Simulation summary

Within DFT (LDA), a freestanding sheet of VS2 (-1.5% in-plane uniaxial strain perpendicular to the shortest lattice vector) is found to have a computed Eg of 0.00 eV. tetragonal Mn2PtZn (P4mm, no. 99) was studied in DFT (LDA) (remark: not the ground state), where its computed Eg equals 0.00 eV. Within HSE06@PBE, tetragonal HfSnO4 (P-4m2, no. 115) is found to have a computed Eg of 3.16 eV. Within DFT-PBEsol, orthorhombic RuB4 (Pnnm, no. 58) (+2.4% axial strain along [100] at fixed cross-section) is found to have a computed Eg of 0.00 eV. Cu2InGaO4 (P-3m1) (-1.2% biaxial strain in the (0001) plane) was studied in DFT-HSE06, where its computed Eg equals 1.71 eV. Within DFT-PBE, tetragonal ordered Sr0.5Ca0.5TiO3 (P4/mmm, no. 123) is found to have a computed Eg of 1.83 eV. Within PBE+D3(BJ), WMoSe4 (P21/m) (-2.4% uniaxial strain along [100]) is found to have a computed Eg of 0.00 eV. In experiments on Mo0.5W0.5Se2 (monolayer, P63/mmc), the optical gap is 1.57 eV (monolayer, 300 K, photoluminescence). orthorhombic K2PO3F (Pnma, no. 62) (uniaxial [100] strain of +2.4%) was studied in HSE06@PBE, where its computed Eg equals 6.39 eV. K2SnTe3 (Cmce) was studied in r2SCAN0, where its computed Eg equals 2.46 eV. monoclinic Hf2TiS3Se3 (Cm, no. 8) was studied in r2SCAN+D3(BJ), where its computed Eg equals 0.45 eV. Within DFT-HSE06, monoclinic MnNi3F8 (P2/m, no. 10) ((001) in-plane biaxial strain of -2.4%) is found to have a computed Eg of 4.18 eV. Within DFT (LDA), tetragonal Ba2TaSnO6 (P4/mmm, no. 123) is found to have a computed Eg of 0.00 eV. Within DFT-PBEsol, monoclinic ordered Sn0.1Ge0.6Si0.3 (Cm, no. 8) (uniaxial [100] strain of +2.4%) is found to have a computed Eg of 0.00 eV. monoclinic YIn2N3 (C2/c, no. 15) was studied in PBE0@PBE, where its computed Eg equals 2.40 eV. A freestanding sheet of Sb2SeTe2 was studied in HSE06@PBE, where its computed Eg equals 0.96 eV. Within HSE06@PBE, trigonal GeBi2Sb2S7 (P3m1, no. 156) is found to have a computed Eg of 0.96 eV. Within DFT-HSE06, V4GaTe8 (F-43m) is found to have a computed Eg of 0.00 eV. cubic BP (F-43m, no. 216) (constrained to the BAs lattice) was studied in HSE06@PBE, where its computed Eg equals 2.15 eV. As measured, unstrained BP (F-43m) has a band gap of 2.0 eV (300 K). Within DFT-PBE, orthorhombic Au5AgSn2 (Amm2, no. 38) (under 5 GPa) is found to have a computed Eg of 0.00 eV. O3-NaCoO2 (R-3m) was studied in GW (G0W0 from PBE), where its computed Eg equals 1.91 eV. Within r2SCAN+D3(BJ), trigonal Ga3AlN3P (P3m1, no. 156) ((0001) in-plane biaxial strain of +1.5%) is found to have a computed Eg of 0.00 eV. trigonal ordered Hf0.5Ti0.5TaNbC3 (P3m1, no. 156) was studied in DFT (LDA), where its computed Eg equals 0.00 eV. A freestanding sheet of GaSe was studied in DFT-HSE06, where its computed Eg equals 2.70 eV. cubic Sn2FeH6 (Fm-3m, no. 225) was studied in DFT-PBE, where its computed Eg equals 0.00 eV. tetragonal ZrCuPb2 (P4/nmm, no. 129) ((001) in-plane biaxial strain of +3.6%) was studied in DFT (LDA), where its computed Eg equals 0.00 eV. tetragonal NbNO (I41md, no. 109) was studied in HSE06@PBE, where its computed Eg equals 2.46 eV. Experiment gives NbNO (P21/c) a band gap of 2.1 eV (film). α-cristobalite SiO2 (P41212, no. 92) was studied in DFT-PBE, where its computed Eg equals 5.50 eV. Measurements on SiO2 (amorphous, fused silica) find a band gap of 9.0 eV (298 K). hexagonal ordered Ge1.5Si1.5N4 (P-6, no. 174) ((0001) in-plane biaxial strain of -2%) was studied in DFT-PBEsol, where its computed Eg equals 3.22 eV. Within DFT-PBE, orthorhombic CoAs (Pnma, no. 62) ((001) in-plane biaxial strain of +3%, no out-of-plane cell relaxation) is found to have a computed Eg of 0.00 eV. Measurements on unstrained CoAs (Pnma) find a band gap of 0 eV (metallic, no gap). Within DFT-PBEsol, orthorhombic PbAl2HfO6 (Imm2, no. 44) is found to have a computed Eg of 2.94 eV. tetragonal LuTaO4 (P-4m2, no. 115) was studied in WC, where its computed Eg equals 2.04 eV. SrPbZr2O6 (P4/mmm) (on the lattice of SrPbTi2O6) was studied in SCAN, where its computed Eg equals 3.93 eV.